Calculated properties

ZrSSe (Pnma, No. 62) by DFT (r2SCAN) -> formation energy -1.63 eV/atom
Mg3TaN3 (Cmcm, No. 63), +2% biaxial strain in the (100) plane, other dimensions held by r²SCAN+SOC -> E(ε) − E(0) 6.256 meV/atom, mean biaxial stress (tension positive) 3.407 GPa
YPb2BiO6 (C2/m) by r²SCAN+rVV10 -> atomic volume 15.0 Å³ per atom
VNb6In (Pm-3, No. 200) by DFT-PBEsol -> mean density of states in a window of roughly ±0.2 eV centred on EF 1.019 states/eV per atom, Hill shear modulus 72.03 GPa, Young's modulus (Voigt–Reuss–Hill average) 190.5 GPa, C11 295.6 GPa, C12 120.0 GPa, C44 63.10 GPa
Si2C3 (C2/m, No. 12) by DFT-PBEsol -> atomic volume 9.8 Å³ per atom
ZnLuGaSe2STe (P1) by DFT-PBEsol -> polycrystalline shear wave velocity 1.436 km s⁻¹, Debye temperature from elastic constants 161.6 K
eta-AuSn4 (Ccce, No. 68), +1.6% uniaxial strain along [001] by DFT (r2SCAN) -> mean density of states in a window of roughly ±0.2 eV centred on EF 0.410 states/eV per atom, E(ε) − E(0) 1.642 meV/atom, uniaxial stress (tension positive) 1.172 GPa
RuB2 (ruthenium diboride) (Pmmn, No. 59), +1% biaxial strain in the (100) plane, other dimensions held by HISS -> calculated energy band gap 0.00 eV; vs experiment: unstrained RuB2 (orthorhombic layered, puckered boron honeycomb, Pmmn): band gap = 0 eV (metallic, no gap)
Y4MgAg (P4/mmm) by DFT-PBEsol -> B0 48 GPa
InAl3N3P (Amm2) by DFT-PBEsol (remark: without LO-TO splitting) -> highest optical phonon frequency at Γ 560 cm^-1
ordered Ga0.75Al0.25N (R3m, No. 160) by MACE-MPA-0 (machine-learned potential) -> atomic volume 11.4 Å³ per atom
RbK2AgO2 (I4/mmm) by PET-OMat-S (machine-learned potential) -> Hill shear modulus 5.40 GPa, Young's modulus (Voigt–Reuss–Hill average) 15.23 GPa, C11 48.77 GPa, C12 10.57 GPa, C13 18.85 GPa, C33 60.61 GPa
KIrS2 (R-3m, No. 166) by DFT (LDA) -> mean density of states in a window of roughly ±0.2 eV centred on EF 0.262 states/eV per atom, average Fermi velocity 2.342 10⁵ m/s
BaAl2O4 (barium monoaluminate) (Ama2, No. 40) by MACE-MPA-0 (machine-learned potential) -> formation energy -3.20 eV/atom; vs experiment: BaAl2O4 (hexagonal, P63): formation enthalpy = -2324.2 kJ/mol (298 K)
PdCd (Pmma, No. 51), on the lattice of PdAg by DFT-PBEsol -> average distance from each atom to its closest neighbor 2.748 Å, avg. NN distance at the Cd site (12 neighbors) 2.810 Å
Mg3BN3 (magnesium boron nitride) (P4/mmm, No. 123) by TASK -> me* 0.36 mₑ
LuPt2Al3 (P6/mmm, No. 191) by hybrid DFT (HSE06) -> formation energy -1.11 eV/atom
AgCoZnGa (F-43m), on the lattice of IrCoZnGa by DFT (r2SCAN) -> mean density of states in a window of roughly ±0.2 eV centred on EF 0.227 states/eV per atom, average Fermi velocity 9.136 10⁵ m/s, spin polarization P close to the Fermi level 1.06 %, largest single-site spin moment (m_max) 1.422 μ_B
Mg4ZnS2Se3 (Imm2), +1.5% biaxial strain in the (001) plane by DFT-PBEsol -> atomic volume 24.1 Å³ per atom
ordered CuGa0.5Al0.5Se2 (I-4, No. 82), +3.6% shear strain between [110] and [001] by hybrid DFT (HSE06) -> calculated direct gap Eg,dir 1.738 eV, E(ε) − E(0) 3.738 meV/atom, τ 1.507 GPa
NiZnGe (Pmmm, No. 47) by hybrid DFT (HSE06) (remark: without LO-TO splitting) -> highest optical phonon frequency at Γ 281 cm^-1
SrCaBiSbO6 (R3, No. 146) by r²SCAN+D4 -> me* 0.54 mₑ
ordered Hf0.5Zr0.5Au (P4mm, No. 99) by PET-OMAD-S (machine-learned potential) -> frequency of the lowest Γ-point optical mode (negative values denote imaginary frequencies) 94.42 cm^-1
Lu2AuCuGe2 (P3m1) by DFT-PBEsol -> Poisson's ratio (Voigt–Reuss–Hill average) 0.268, longitudinal sound speed in the polycrystalline material 4.057 km s⁻¹, polycrystalline shear wave velocity 2.285 km s⁻¹, Debye temperature from elastic constants 286.8 K
FrCsBaSrF6 (F-43m) by PET-MAD-S 1.6 (machine-learned potential) -> atomic volume 23.9 Å³ per atom
Rb2SeCl6 (Fm-3m) by DFT (LDA) (remark: doubtful: it includes the strain energy of another functional's geometry) -> formation energy -1.34 eV/atom
ordered In0.2Al0.8N (R3m, No. 160) by DFT (r2SCAN) (remark: doubtful: the k-mesh, or the interpolation on it, may be too coarse) -> phonon thermal conductivity along the c-axis at room temperature 25.83 W m-1 K-1
Ca2InGaN2 (P4mm), at 9 GPa by DFT (LDA) -> atomic volume 14.9 Å³ per atom
LaScO3 (lanthanum scandate) (P-6m2, No. 187) by hybrid DFT (HSE06) -> calculated energy band gap 2.87 eV; vs experiment: LaScO3 (Pnma): band gap = 6.0 eV (onset of optical conductivity)
RbCdIrBr4Cl2 (C2), +3.6% biaxial strain in the (100) plane by DFT (LDA) -> calculated energy band gap 1.64 eV
InGa2PBi2 (I-4m2, No. 119) by PET-OMat-S (machine-learned potential) -> C44 22.95 GPa, Poisson's ratio (Voigt–Reuss–Hill average) 0.316, longitudinal sound speed in the polycrystalline material 3.118 km s⁻¹, polycrystalline shear wave velocity 1.619 km s⁻¹, Debye temperature from elastic constants 171.8 K
Lu2CuAl3 (P3m1, No. 156), on the lattice of Y2CuAl3 by DFT-PBEsol -> ab-plane electron-phonon resistivity at room temperature 20.67 μΩ cm, ρph(300 K) along c 107.9 μΩ cm, λe-ph 0.241, electron mean free path at room temperature 9.344 nm